Task: estimate the GGA-PBEsol result for wurtzite ZnS (P63mc, hexagonal) (-1% [0001] uniaxial strain).
Answer: lowest optical-branch frequency at the BZ center (negative for an imaginary mode) 67.30 1/cm, directionally averaged lattice thermal conductivity κL at 300 K 41.26 W m-1 K-1, phonon thermal conductivity κph in the plane normal to c at 300 K 41.14 W m-1 K-1, lattice contribution to the c-axis thermal conductivity at 300 K 41.51 W m-1 K-1 and isotopically pure lattice thermal conductivity κ_pure at 300 K, averaged over x, y and z 47.32 W m-1 K-1
Measurements on unstrained ZnS (wurtzite, P63mc) find a thermal conductivity of 27 W/(m K) (in the basal plane). Measurements on unstrained ZnS (zincblende, F-43m) find a thermal conductivity of 0.26 W/(cm K) (300 K).

Task: estimate the GGA-PBEsol result for Li2O (Fm-3m, cubic).
Answer: Hill-averaged Poisson ratio 0.166, aggregate compressional wave velocity VP 9.380 km s⁻¹, transverse sound velocity vt of the polycrystalline aggregate 5.937 km s⁻¹ and θD from the mean sound velocity 970.8 K

Q: What does LDA give for YC6 (Pm-3m, cubic)?
A: The lowest optical-branch frequency at the BZ center (negative for an imaginary mode) is -800.7 1/cm.

Task: estimate the GGA-PBEsol result for NiAgCu2 (P4/mmm).
Answer: lowest optical-branch frequency at the BZ center (negative for an imaginary mode) 130.8 1/cm, basal-plane resistivity due to electron-phonon scattering at 300 K 3.290 uOhm cm, ρc (phonon-limited, 300 K) 2.996 uOhm cm, electron-phonon interaction constant lambda 0.099 and 300 K electron mean free path 29.81 nm

Task: estimate the GGA-PBE result for ZrAgCuAl (P4mm, tetragonal).
Answer: mean atomic volume 17 Å3/atom

Task: estimate the PW91 result for Ta3Al5 (P4/mmm, tetragonal).
Answer: density of states within about 0.2 eV of the Fermi energy 0.438 states/eV per atom

Task: estimate the GGA-PBEsol result for PtS (P42/mmc) (-0.75% uniaxial strain along [001]).
Answer: shear modulus (VRH average) 33.10 GPa, E_VRH 92.58 GPa, single-crystal elastic constant C11 215.9 GPa, single-crystal elastic constant C12 67.02 GPa and single-crystal elastic constant C13 142.4 GPa

Q: What does PBE+D3 give for MgZnO2 (R3m) (+1.5% uniaxial strain along [11-20])?
A: The mean atomic volume is 12 Å3/atom.

Task: estimate the AM05 result for vacancy-ordered double perovskite Cs2SnCl6 ((001) biaxial strain, ε = -1%) (remark: doubtful).
Answer: harmonic average of the effective mass of holes over crystal directions 1.985 m_0

Q: What does LDA give for Ti2MoRu (P4/mmm)?
A: The theoretical bandgap energy is 0.0 eV.

Q: What does GGA-PBEsol give for AlN (6 GPa)?
A: The a is 3.087 Å, the c is 4.930 Å, the density is 3.346 g cm⁻³, the mean nearest-neighbor separation is 1.874 Å, the smallest first-neighbour distance of aluminum is 1.874 Å and the maximum distance from Al to its first-shell neighbors is 1.886 Å.
Experimentally, AlN (P63mc) at ambient pressure has a = 3.111, c = 4.98 Å and a density of 3.255 g/cm³.

Task: estimate the GGA-PBEsol result for α-GeTe (R3m) (-2.4% biaxial strain in the (0001) plane).
Answer: mean atomic volume 25 Å3/atom
In experiments on unstrained GeTe (Fm-3m), the volume is 27.27 Å³/atom (diffraction).

Task: estimate the PET-OMat-S (machine-learned potential) result for beta-LiAl (Fd-3m) (+2% uniaxial strain along [110]).
Answer: mean atomic volume 16 Å3/atom

Q: What does GGA-PBEsol give for Ti2TaC2N (P-3m1)?
A: The mean atomic volume is 10 Å3/atom.

Q: What does GGA-PBEsol give for θ-TaN (+2.25% [1-100] uniaxial strain)?
A: The density of states within about 0.2 eV of the Fermi energy is 0.031 states/eV per atom, the strain energy is 9.511 meV per atom and the uniaxial stress (+ tensile, − compressive) is 12.76 GPa.

Q: What does GGA-PBEsol give for In2ScN3 (P-3m1)?
A: The single-crystal elastic constant C13 is 100.1 GPa, the single-crystal elastic constant C33 is 354.4 GPa, the single-crystal elastic constant C44 is 92.13 GPa, the Hill-averaged Poisson ratio is 0.257, the aggregate compressional wave velocity VP is 6.817 km s⁻¹ and the transverse sound velocity vt of the polycrystalline aggregate is 3.897 km s⁻¹.